Simulation summary

[DFT-HSE06] tetragonal Y₂NiPtC (No. 123): calculated band gap = 0.00 eV
[DFT-HSE06] monoclinic Ag₃AlGa₂O₆ (No. 12): calculated band gap = 2.33 eV
[B3LYP] orthorhombic ordered CsNa₀.₅Li₀.₅Te₀.₂₅Se₀.₇₅ (No. 42), under 6 GPa pressure: calculated band gap = 3.54 eV
[DFT-r2SCAN] orthorhombic NbPd₂ (No. 71), (100)-plane biaxial strain: -3%: calculated band gap = 0.00 eV
[r2SCAN+SOC] orthorhombic Ca₂Rh₂Hg (No. 71): calculated band gap = 0.00 eV
[GFN1-xTB (tight binding)] tetragonal ordered Ge₀.₁₂₅Si₀.₈₇₅ (No. 115), (001)-plane biaxial strain: +4.5% (remark: doubtful: so small a gap may close between the k-points): calculated band gap = 0.10 eV
[PBE0-1/3] tetragonal ordered Rb₁.₅K₀.₅O (No. 115): calculated band gap = 4.11 eV
[DFT-HSE06] tetragonal La₃NiAg₂ (No. 123), with the lattice vectors of Y₃NiAg₂: calculated band gap = 0.00 eV
[HSE06+D3(BJ)] CH2N4 (P1), at 2 GPa: calculated band gap = 6.53 eV
[WC] Y2Fe4Si3Ge (Amm2), -1.2% biaxial strain in the (001) plane: calculated band gap = 0.00 eV
[DFT (LDA)] rutile (TiO₂): calculated band gap = 1.79 eV; vs observed: band gap 3.0 eV (rutile, bulk)
[GFN1-xTB (tight binding)] PtTiNb2S8 (P3m1), +1.2% biaxial strain in the (0001) plane (remark: doubtful: it relaxed to a cell whose proportions differ from the given one's by over 8%): calculated band gap = 0.00 eV
[DFT-r2SCAN] SrHfO3 (Cmcm), on the lattice of SrPtO3: calculated band gap = 3.48 eV; vs observed: unstrained SrHfO3 (cubic perovskite, Pm-3m): band gap 6.1 eV
[DFT-PBEsol] triclinic MgIn₂SeSTe₂ (No. 1): calculated band gap = 1.07 eV
[DFT-HSE06] orthorhombic YBO₂S (No. 36): calculated band gap = 4.11 eV
[DFT-HSE06] monoclinic ordered Y₂NBr₁.₅Cl₁.₅ (No. 8): calculated band gap = 3.06 eV
[HSEsol] monoclinic Au₂Ge₂BiSb (No. 6), -0.5% uniaxial strain parallel to [001] (remark: doubtful: it relaxed to a cell whose proportions differ from the given one's by over 8%): calculated band gap = 0.00 eV
[DFT-HSE06] monoclinic ordered In₀.₂₅Ga₀.₇₅As (No. 6): calculated band gap = 0.79 eV; vs observed: In0.25Ga0.75As (alloy, F-43m): band gap 1.18 eV (film, strained on GaAs, optical measurement)
[PBEsol+DMFT] Y2PdAg (P4/mmm), -1% biaxial strain in the (110) plane: calculated band gap = 0.00 eV
[revPBE0] rhombohedral GaS (No. 166): calculated band gap = 3.16 eV; vs observed: GaS (3-layer polytype, R-3m): band gap 2.55 eV (film, room-temperature photoluminescence)
[HISS] trigonal ordered NaGaS₁.₅Se₀.₅ (No. 156), under 3 GPa pressure: calculated band gap = 0.00 eV
[DFT-HSE06] hexagonal BaAu₃Ga₂ (No. 191), with the lattice vectors of BaPd₃Ga₂: calculated band gap = 0.00 eV
[GW (G₀W₀@PBE)] tetragonal In₂BP₃ (No. 119): calculated band gap = 0.86 eV
[DFT-HSE06] rhombohedral ordered Sc₀.₅Al₀.₅N (No. 166): calculated band gap = 1.56 eV
[BLYP] tetragonal Rb₂WOCl₅ (No. 107): calculated band gap = 0.00 eV
[DFT-HSE06] trigonal ZnAgCl₃ (No. 162): calculated band gap = 3.97 eV
[HSEsol] orthorhombic BaZn₂P₂ (No. 69): calculated band gap = 0.00 eV
[DFT-PBEsol] orthorhombic ordered Zr₀.₅Ti₀.₅Si (No. 38): calculated band gap = 0.00 eV
[WC] rhombohedral CsScS₂ (No. 166): calculated band gap = 1.55 eV
[DFT-HSE06] cubic NiCuTe (No. 216), under 5 GPa pressure: calculated band gap = 0.00 eV
[ωB97X] monoclinic K₂Na₂PbO₄ (No. 12): calculated band gap = 6.70 eV
[rSCAN] orthorhombic Zn₂PbO₄ (No. 65): calculated band gap = 0.39 eV